First-principles data

| compound | space group | system | theory | remark | result | expt. |
|---|---|---|---|---|---|---|
| PtSe2 | - | two-dimensional crystal | SevenNet-l3i5 (machine-learned potential) | - | in-plane ⟨Y2D⟩ 44.80 N/m | - |
| SiIn | P63mc | - | DFT-PBE | - | density of states within about 0.2 eV of the Fermi energy 0.447 states/eV per atom; average Fermi velocity 8.147 10⁵ m/s | - |
| orthorhombic V2Cl | C222, No. 21 | - | PET-MAD-S 1.6 (machine-learned potential) | - | cell volume per atom 15.0 A^3/atom | - |
| ordered W0.5Mo0.5S2 | - | two-dimensional crystal, -0.5% in-plane biaxial strain | Stillinger-Weber (force field) | - | strain energy 0.626 meV atom⁻¹; average in-plane stress (tensile positive) -0.733 N/m | - |
| spinel MnCr2S4 | Fd-3m, No. 227 | - | DFT-PBE | not the ground state | cell volume per atom 18.5 A^3/atom | volume 18.45 Å³/atom (diffraction) |
| tetragonal ordered Ca0.5Sr0.5SnO3 | P4/mmm, No. 123 | - | DFT-r2SCAN | - | cell volume per atom 13.2 A^3/atom | - |
| tetragonal Sb2Sr2MgFe2O8 | I4/mmm, No. 139 | - | r²SCAN+rVV10 | - | magnetic moment per atom 0.44 μB per atom | - |
| zinc-blende SiGe | F-43m | -0.75% biaxial strain in the (001) plane | GW (G0W0 from PBE) | - | theoretical band gap Eg 0.94 eV | Si0.5Ge0.5 (alloy, amorphous): optical gap 1.43 eV (film, hydrogenated a-Si,Ge:H, about 50 at.% Ge, magnetron sputtered, Tauc plot) |
| monoclinic ordered Zr0.5Ti0.5Ge0.75Si1.25 | C2, No. 5 | - | RPBE | - | density of states within about 0.4 eV of the Fermi energy 0.357 states/eV per atom | - |
| hexagonal BaAg5 | P6/mmm, No. 191 | +0.8% (0001) biaxial strain | PET-OMat-S (machine-learned potential) | - | cell volume per atom 23.7 A^3/atom | unstrained BaAg5 (P6/mmm): volume 21.94 Å³/atom (diffraction) |
| trigonal In3Al3P2Sb4 | P3m1, No. 156 | - | PET-MAD-S 1.6 (machine-learned potential) | - | K0 52 GPa | - |
| trigonal ZrMo3N4 | P-3m1, No. 164 | - | SevenNet-0 (machine-learned potential) | - | cell volume per atom 10.6 A^3/atom | - |
| triclinic SrFe2P4O14 | P-1, No. 2 | spin-polarized, FM | SCAN | - | maximum site-projected spin moment 4.228 Bohr magnetons | - |
| monoclinic Sc4GeO8 | C2/m, No. 12 | - | MACE-MPA-0 (machine-learned potential) | - | cell volume per atom 12.3 A^3/atom | - |
| tetragonal Ni3CuAl4 | P4/mmm, No. 123 | - | PET-OMat-S (machine-learned potential) | - | cell volume per atom 12.3 A^3/atom | - |
| tetragonal TaPtGe | P4/nmm, No. 129 | at p = 4 GPa | DFT-r2SCAN | - | cell volume per atom 16.6 A^3/atom | - |
| WRu2Al | Fm-3m | - | WC | - | density of states within about 0.2 eV of the Fermi energy 1.028 states/eV per atom; average Fermi velocity 2.459 10⁵ m/s | - |
| ZrTiH2 | Pmmm | - | RPBE | - | formation energy per atom -0.31 eV atom⁻¹ | - |
| rhombohedral ordered Ge0.5Si2.5N4 | R-3m, No. 166 | - | HSE06@PBE | - | theoretical band gap Eg 3.75 eV | - |
| CoAl | Pm-3m | on the lattice of RhAl | DFT-PBE | - | density of states within about 0.2 eV of the Fermi energy 0.597 states/eV per atom; average Fermi velocity 2.700 10⁵ m/s; VRH shear modulus G 60.06 GPa; Hill-averaged Young's modulus 145.4 GPa; second-order elastic constant C11 132.5 GPa; second-order elastic constant C12 59.22 GPa | unstrained CoAl (B2, Pm-3m): Young's modulus 294 GPa |
| orthorhombic WPtSi | Amm2, No. 38 | - | revPBE | doubtful: it includes the strain energy of another functional's geometry | formation energy per atom 0.05 eV atom⁻¹ | - |
| rhombohedral ScInO3 | R32, No. 155 | - | DFT (LDA) | - | theoretical direct gap Eg,dir 3.049 eV | - |
| orthorhombic In6P5As | C222, No. 21 | +1.2% (001) biaxial strain | GFN1-xTB (tight binding) | - | strain energy 1.723 meV atom⁻¹; average of the two in-plane principal stresses (tension taken as positive) 0.852 GPa | - |
| SnBiBr | P3m1 | - | DFT (LDA) | - | cell volume per atom 28.6 A^3/atom | - |
| Th2GaH4 | I4/mcm | - | MACE-MPA-0 (machine-learned potential) | - | lowest zone-center optical phonon frequency (negative if imaginary) -40.31 cm^-1 | - |
| cubic Er4CoCd | F-43m, No. 216 | - | DFT-PBE | - | cell volume per atom 24.5 A^3/atom | - |
| Li2CoMn3O8 | C2/m | - | DFT-r2SCAN | - | maximum site-projected spin moment 3.740 Bohr magnetons | - |
| monoclinic ordered ZnSe0.75Te0.25 | Cm, No. 8 | - | DFT-PBEsol | - | density 5.492 g cm⁻³; mean distance to the closest neighbouring atom 2.455 Å; unit-cell edge length a 13.46 Å; cell parameter along the b axis 4.066 Å; lattice constant c 7.027 Å; cell angle beta (conventional cell) 100.1 ° | - |
| Co2NiPt2CuAl6 | Pmm2 | - | MACE-MPA-0 (machine-learned potential) | - | cell volume per atom 12.9 A^3/atom | - |
| MgCdS2 | P3m1 | -1% uniaxial strain along [11-20] | DFT-PBEsol | - | cell volume per atom 23.6 A^3/atom | - |
| trigonal ordered Ge0.25Si0.75 | P3m1, No. 156 | -2.4% (0001) biaxial strain | GLLB-SC | - | CBM effective mass 0.27 m0 | - |
| rhombohedral Zr6TiN7 | R-3m, No. 166 | +1% (0001) biaxial strain | DFT (LDA) | - | lattice strain perpendicular to the (0001) planes -0.871 % | - |